Simulation summary

* VZr2N3 (I4/mmm), on the lattice of HfZr2N3: DFT-LDA electronic DOS in a window of about ±0.2 eV centered on the Fermi energy 0.589 states/eV per atom, spin polarisation near the Fermi level 29.67 %, largest on-site spin moment 0.757 Bohr magnetons
* Ti2AlN (P63/mmc), -1.2% biaxial strain in the (0001) plane: WC electronic DOS in a window of about ±0.2 eV centered on the Fermi energy 0.453 states/eV per atom, elastic strain energy 4.161 meV per atom, mean in-plane normal stress in the tension-positive convention -4.263 GPa
* CaF2-type nickel disilicide: DFT (PBE) electronic DOS in a window of about ±0.2 eV centered on the Fermi energy 0.304 states/eV per atom, mean Fermi speed 6.914 10⁵ m/s, ħω_p (directional average) 5.670 eV, orientationally averaged ρλ figure of merit 12.45 10⁻¹⁶ Ω m² [experiment: plasma energy 4.6 eV (Drude fit to optical constants)]
* osbornite (titanium mononitride): PW91 electronic DOS in a window of about ±0.2 eV centered on the Fermi energy 0.426 states/eV per atom, mean Fermi speed 7.003 10⁵ m/s
* AgLi (Pm-3m, no. 221), at the lattice parameters of ScAg: PBE+SOC electronic DOS in a window of about ±0.2 eV centered on the Fermi energy 0.306 states/eV per atom
* Ge2LaRh2 (I4/mmm, no. 139): DFT (PBE) electronic DOS in a window of about ±0.2 eV centered on the Fermi energy 0.575 states/eV per atom
* AgMgPdSn (F-43m, no. 216): DFT-LDA electronic DOS in a window of about ±0.2 eV centered on the Fermi energy 0.252 states/eV per atom, mean Fermi speed 10.98 10⁵ m/s, G_H 27.07 GPa, aggregate Young's modulus Y (VRH) 75.20 GPa, elastic constant C11 123.3 GPa, elastic constant C12 107.9 GPa
* NiAs-type PtSn, P = 4 GPa: optB88-vdW electronic DOS in a window of about ±0.2 eV centered on the Fermi energy 0.389 states/eV per atom, mean Fermi speed 9.250 10⁵ m/s